Calculations on K2BiSbTe4 (space group C2/m) with DFT (PBEsol) (remark: without LO-TO splitting) yield a highest zone-center phonon of 146 cm-1.
Calculations on RuSrO₃ (space group Imma) with DFT (PBE) yield a magnetic moment of 0.38 μB/atom. Experimentally, RuSrO3 (orthorhombic) has a saturation moment per atom of 0.28 μB (low temperature).
With DFT-LDA, we obtain for VTi₂HfO₈ (space group P2) (-1% uniaxial strain along [010]) a largest spin moment on one atom of 0.787 μB, an energy relative to the unstrained cell of 0.576 meV/atom and a uniaxial stress, positive in tension of -1.529 GPa.
Calculations on ZrO2 (space group Pca21) (-2.4% biaxial strain in the (100) plane) with DFT (PBE) yield a longest distance from Zr to its first shell of neighbours of 2.263 Å and a strain normal to the (100) plane of 1.604 %.
Calculations on cubic perovskite TiLaO₃ (at 4 GPa) with MACE-MPA-0 (machine-learned potential) yield a volume of 12.2 Å³/atom. Experimentally, TiLaO3 (Pm-3m) at ambient pressure has a volume of 12.05 Å³/atom (diffraction).
With GLLB-SC, we obtain for ordered Ga₀.₆₂₅Al₀.₃₇₅N (space group Cm) (+0.75% uniaxial strain along [001]) a hole mass (harmonic mean over directions) of 0.608 m_e.
With DFT-LDA, we obtain for Al₄Ni₂CoRu (space group R-3m) (+0.8% biaxial strain in the (0001) plane) a density of states within about 0.2 eV of the Fermi level of 0.680 states/eV per atom and a largest spin moment on one atom of 0.001 μB.
Calculations on ordered Ge₀.₂₅Si₀.₇₅ (space group Cm) with DFT (PBEsol) yield a shortest distance from Si to its first shell of neighbours of 2.351 Å and a longest distance from Si to its first shell of neighbours of 2.410 Å.
With r2SCAN meta-GGA, we obtain for hcp Mg (space group P63/mmc) a volume of 22.4 Å³/atom. When it is measured, the volume is 23.24 Å³/atom (diffraction).
Calculations on InGaAlP3 (space group Cm) (Cm order with 71% unlike pairs) with DFT (PBE) yield a lattice constant a of 13.25 Å, a lattice constant b of 3.989 Å, a lattice constant c of 5.661 Å, a density of 3.738 g/cm³ and a mean distance to the nearest neighbour of 2.409 Å.
Calculations on ordered Ta₀.₅Nb₀.₅As (space group Imm2) with DFT (PBEsol) yield a formation energy of -0.67 eV/atom.
Calculations on In₄ZnMgO₈ (space group F-43m) with DFT (PBEsol) yield a computed smallest direct gap of 1.397 eV.
Calculations on NbVS₄ (space group P2/m) with PET-OMat-S (machine-learned potential) yield a shear modulus (Hill average) of 52.40 GPa, a Young's modulus (Hill average) of 119.4 GPa and an energy relative to the Cmmm structure of -13.60 meV/atom.
With r²SCAN+SOC, we obtain for In₂SiS (space group R3m) (remark: doubtful: it includes the strain energy of another functional's geometry) a formation energy of -0.19 eV/atom.
Calculations on CsGeI₂Br (space group Pmmm) (at 0.5 GPa) with DFT (PBE) yield a longest distance from I to its first shell of neighbours of 3.050 Å and a change in volume of -2.797 %.
With DFT (PBE), we obtain for ordered TiGe₀.₂₅Si₁.₇₅ (space group C2) (+2.4% uniaxial strain along [001], other dimensions held) a mean distance to the nearest neighbour of 2.586 Å, a shortest distance from Ge to its first shell of neighbours of 2.633 Å and a longest distance from Ge to its first shell of neighbours of 2.822 Å.
With r2SCAN meta-GGA, we obtain for Ni₄YBa₂O₈ (space group Cmmm) a computed band gap of 0.00 eV.
Calculations on Na₂Cl₃ (space group R-3c) with PBE+D3 (remark: doubtful: it includes the strain energy of another functional's geometry) yield a formation energy of -1.35 eV/atom.
Calculations on Al₂Sc₃YN₆ (space group P3m1) (P3m1 order with 8% unlike pairs) with PW91 (remark: doubtful: it includes the strain energy of another functional's geometry) yield an energy relative to the P3m1 order with 17% unlike pairs of 2.329 meV/atom.
With DFT (PBE), we obtain for zinc-blende ZnS (space group F-43m) a Poisson's ratio (Hill average) of 0.298, a longitudinal speed of sound in a polycrystal of 5.344 km/s, a transverse speed of sound in a polycrystal of 2.869 km/s and an elastic Debye temperature of 350.0 K. Experimentally, ZnS (F-43m) has a Poisson's ratio of 0.318 (zincblende, polycrystal, CVD multispectral grade), a longitudinal speed of sound of 5.398 km/s (295 K, Voigt-Reuss-Hill average of measured elastic constants), a transverse speed of sound of 2.78 km/s (from the shear modulus and density) and a Debye temperature of 315 K (zincblende).
With HSE06 hybrid DFT, we obtain for CdSiP₂ (space group P3m1) (on the lattice of GeSiP2) a computed band gap of 0.00 eV. Measurements on unstrained CdSiP2 (chalcopyrite, I-42d) find a band gap of 2.21 eV.
With PBE+D3+SOC, we obtain for trigonal Te (space group P3121) (+2% biaxial strain in the (0001) plane) an energy relative to the unstrained cell of 3.633 meV/atom and a mean in-plane stress, positive in tension of 0.712 GPa.
Calculations on CrWTa₂N₂ (space group P4mm) with PET-OMat-S (machine-learned potential) yield a bulk modulus of 309 GPa.
Calculations on AlSc₃LuN₅ (space group R3m) with DFT (PBE) yield a density of 5.977 g/cm³, a mean distance to the nearest neighbour of 2.230 Å, a lattice constant a of 3.180 Å and a mean distance from the Lu site to its 6 nearest neighbours of 2.309 Å.